{"compound": "monoclinic AlAg2", "space_group": "C2/c, no. 15", "system": "(001) surface, 11.5 Å film", "method": "r2SCAN meta-GGA", "mean distance to the nearest neighbour [Å]": 2.791, "distance between the film's outermost nuclei [Å]": 9.482, "shortest distance between two atoms [Å]": 2.785}
{"compound": "monoclinic Tl3Ag2NaS6", "space_group": "C2/m, no. 12", "method": "HSE06 hybrid DFT", "formation energy [eV/atom]": -0.3}
{"compound": "rhombohedral ZnCdSSe", "space_group": "R3m, no. 160", "system": "Va(S)^0 center (site 3 of 4), 48-atom cell", "method": "HSE06 hybrid DFT", "computed widest gap near the Fermi level [eV]": 1.578, "computed gap between filled and empty levels [eV]": 1.578, "lab value": "Cd0.5Zn0.5S0.5Se0.5 (wurtzite, P63mc): band gap = 2.45 eV (film, 300 K, optical transmission)"}
{"compound": "cubic Sn7Ru3", "space_group": "Im-3m, no. 229", "system": "In(Sn) center (7-fold site), 1 in 28", "method": "r2SCAN meta-GGA", "lattice constant a [Å]": 9.404, "mean distance from the doped site to its 7 nearest neighbours [Å]": 2.899, "change in volume per atom [%]": -0.035}
{"compound": "monoclinic BiSc2SbS4", "space_group": "C2, no. 5", "method": "DFT-LDA", "remark": "doubtful: it includes the strain energy of another functional's geometry", "formation energy [eV/atom]": -1.3}
{"compound": "B20 RuGe", "space_group": "P213, no. 198", "system": "Pd(Ru) center, 1 in 16", "method": "r2SCAN meta-GGA", "lattice constant a [Å]": 4.862, "mean distance from the doped site to its 13 nearest neighbours [Å]": 2.800, "change in volume per atom [%]": 0.512}
{"compound": "rhombohedral Ni3Rh2", "space_group": "R-3m, no. 166", "system": "(0001) surface, 10.3 Å film", "method": "DFT (PBEsol)", "work function [eV]": 5.1}
{"compound": "tetragonal ZnPt2MgSr", "space_group": "I-4m2, no. 119", "method": "r2SCAN meta-GGA", "volume [Å³/atom]": 20}
{"compound": "tetragonal mercuric sulfide (HgS)", "space_group": "P42/mnm, no. 136", "system": "(100) surface, 14.3 Å film", "method": "HSE06 hybrid DFT", "remark": "doubtful: it includes the strain energy of another functional's geometry", "surface energy [J/m2]": 0.1}
{"compound": "cubic perovskite SrFeO3", "space_group": "Pm-3m", "method": "r²SCAN+rVV10", "density of states within about 0.4 eV of the Fermi level [states/eV per atom]": 0.163, "spin polarisation near the Fermi level [%]": 11.22, "largest spin moment on one atom [μB]": 3.291, "lab value": "ordered moment = 2.96 μB (cubic perovskite, single crystal, for Fe, 2 K, single-crystal neutron diffraction)"}
{"compound": "trigonal Cu2BaSe2", "space_group": "P-3m1, no. 164", "method": "HISS+SOC", "computed smallest direct gap [eV]": 2.039, "lab value": "Cu2BaSe2 (Pnma): band gap = 1.8 eV (powder, 295 K, diffuse reflectance)"}
{"compound": "tetragonal ZnPdBaSb2", "space_group": "P4/nmm, no. 129", "method": "vdW-DF2", "density of states within about 0.2 eV of the Fermi level [states/eV per atom]": 0.287}
{"compound": "trigonal silicon carbide (SiC)", "space_group": "P3m1, no. 156", "system": "Re(Si) center (site 1 of 5), 1 in 20", "method": "SCAN+rVV10", "remark": "doubtful: it includes the strain energy of another functional's geometry", "substitution energy [eV]": 5.3}
{"compound": "rhombohedral LaBaTe2", "space_group": "R-3m, no. 166", "system": "(11-20) surface, 7.0 Å film", "method": "MACE-MPA-0 (machine-learned potential)", "surface energy [J/m2]": 0.6}
{"compound": "triclinic Al2GaY8", "space_group": "P-1, no. 2", "system": "Va(Al)^0 center, 33-atom cell", "method": "BEEF-vdW", "density of states within about 0.4 eV of the Fermi level [states/eV per atom]": 1.188}
{"compound": "rhombohedral W8LaC9", "space_group": "R3m, no. 160", "system": "close pair", "method": "PET-MAD-S 1.6 (machine-learned potential)", "interaction energy of the pair (negative for attraction) [eV]": -1.502}
{"compound": "tetragonal Li5NaTe2F2", "space_group": "I4/mmm, no. 139", "method": "r2SCAN meta-GGA", "remark": "doubtful", "electron effective mass [m_e]": 0.48}
{"compound": "tetragonal PdRh3Ba2Sb4", "space_group": "P-4m2, no. 115", "system": "Sb(Rh)^0 center (5-fold site), 30-atom cell, from the pure elements", "method": "HSE06 hybrid DFT", "remark": "doubtful: it includes the strain energy of another functional's geometry", "formation energy [eV]": 1.2}
{"compound": "monoclinic calcium tungsten oxide (CaWO4)", "space_group": "C2/c, no. 15", "system": "Hf(Ca) center, 1 in 4", "method": "r²SCAN+D3(BJ)", "net spin moment of the cell [μB]": 2, "largest spin moment on one atom [μB]": 0.479}
{"compound": "CoNi3Cu2", "space_group": "P3m1", "system": "(11-20) surface, 4.9 Å film", "method": "HSE06 hybrid DFT", "computed band gap [eV]": 0.0}
{"compound": "rhombohedral perovskite CuLaO3", "system": "Na(Cu) center, 1 in 8", "method": "DFT (PBEsol)", "density of states within about 0.4 eV of the Fermi level [states/eV per atom]": 0.227}
{"compound": "rhombohedral Ni3Mg2As", "space_group": "R-3m, no. 166", "method": "PBEsol+SOC", "density of states within about 0.4 eV of the Fermi level [states/eV per atom]": 0.502}
{"compound": "monoclinic AlAuS2", "space_group": "P2/c, no. 13", "system": "(110) surface, 6.3 Å film", "method": "DFT (PBEsol)", "electron affinity [eV]": 4.3}
{"compound": "tetragonal SnZn2AuSr", "space_group": "I4mm, no. 107", "system": "Ge(Sn) center, 20% Ge", "method": "r²SCAN+SOC", "density of states within about 0.4 eV of the Fermi level [states/eV per atom]": 0.328}
{"compound": "Na2HOBr", "space_group": "P21/m", "method": "HSE06 hybrid DFT", "formation energy [eV/atom]": -1.5}
{"compound": "rhombohedral Na2KSbCl6", "space_group": "R3, no. 146", "system": "Pb(Na) center (site 1 of 2), 1 in 8", "method": "TPSSh", "computed widest gap near the Fermi level [eV]": 3.449, "net spin moment of the cell [μB]": 1, "largest spin moment on one atom [μB]": 0.159}
{"compound": "Fe11Ge5", "space_group": "Pm-3m", "system": "neutral Fe-on-Ge antisite (site 2 of 3), 32-atom cell", "method": "r2SCAN meta-GGA", "density of states within about 0.4 eV of the Fermi level [states/eV per atom]": 0.804, "spin polarisation near the Fermi level [%]": -52.63, "net spin moment of the cell [μB]": 55.79, "largest spin moment on one atom [μB]": 3.040}
{"compound": "tetragonal CuMoTiHf", "space_group": "P4mm, no. 99", "method": "MACE-MPA-0 (machine-learned potential)", "bulk modulus [GPa]": 127}
{"compound": "tetragonal Sn2YMg", "space_group": "I4/mmm, no. 139", "system": "(100) surface, 9.0 Å film", "method": "HSE06 hybrid DFT", "remark": "doubtful", "density of states within about 0.2 eV of the Fermi level [states/eV per atom]": 0.461}
{"compound": "hexagonal perovskite cesium vanadium trichloride", "system": "(10-10) surface, 12.4 Å film", "method": "DFT (PBEsol)", "remark": "not the ground state; doubtful: differences from other cells or methods may come from unequal k-meshes, smearings or other settings", "largest spin moment on one atom [μB]": 1.883}
{"compound": "tetragonal Al5CuPtCo", "space_group": "P4mm, no. 99", "system": "(110) surface, 6.0 Å film", "method": "DFT (PBEsol)", "density of states within about 0.2 eV of the Fermi level [states/eV per atom]": 0.527, "largest spin moment on one atom [μB]": 0.000}
{"compound": "hexagonal In3AuSr3Ge2", "space_group": "P-62m, no. 189", "method": "BLYP", "remark": "doubtful: it includes the strain energy of another functional's geometry", "formation energy [eV/atom]": -0.6}